{"compound": "Mo2C", "system": "(11-20) film, about 10 Å thick, with W for the outermost Mo", "method": "HSE06", "theoretical band-gap energy [eV]": 0.00}
{"compound": "ScNbGe", "system": "(001) film, about 7 Å thick (on the ordered crystal's own axes)", "method": "HISS+SOC", "theoretical band-gap energy [eV]": 0.00}
{"compound": "hexagonal KO2Sc(11-20) surface", "space_group": "P6_3/mmc", "system": "8.0 Å thick layer", "method": "PBEsol", "theoretical band-gap energy [eV]": 2.40}
{"compound": "tetragonal Ga2GeS", "space_group": "I-42d", "method": "HSEsol", "theoretical band-gap energy [eV]": 1.48}
{"compound": "rhombohedral perovskite CoLaO3", "method": "PBEsol", "theoretical band-gap energy [eV]": 0.00, "expt.": "band gap = 0.6 eV (rhombohedral distorted perovskite)"}
{"compound": "InGa2P3", "space_group": "C2", "system": "(100) surface, 5.9 Å film", "method": "WC", "theoretical band-gap energy [eV]": 0.60}
{"compound": "SnSi2Ge3", "space_group": "C2/m", "system": "(100) surface, 17.2 Å film, hydrogen-capped", "method": "HSE06", "theoretical band-gap energy [eV]": 1.11}
{"compound": "monoclinic CuGaS2", "space_group": "C2/m", "method": "HSE06", "theoretical band-gap energy [eV]": 1.51, "expt.": "CuGaS2 (phase not stated): band gap = 2.4 eV (direct)"}
{"compound": "Ba2MgAu", "space_group": "R3m", "system": "(11-20) surface, 4.7 Å film", "method": "HISS", "theoretical band-gap energy [eV]": 0.00}
{"compound": "orthorhombic Al2BaMgSi", "space_group": "Imm2", "method": "HSE06", "theoretical band-gap energy [eV]": 0.00}
{"compound": "tetragonal GaRh2SiY(100) surface", "space_group": "P4/nmm", "system": "6.1 Å thick layer", "method": "AM05", "theoretical band-gap energy [eV]": 0.00}
{"compound": "monoclinic AuCl2K(100) surface", "space_group": "C2/m", "system": "16.3 Å thick layer", "method": "HISS+SOC", "theoretical band-gap energy [eV]": 5.44}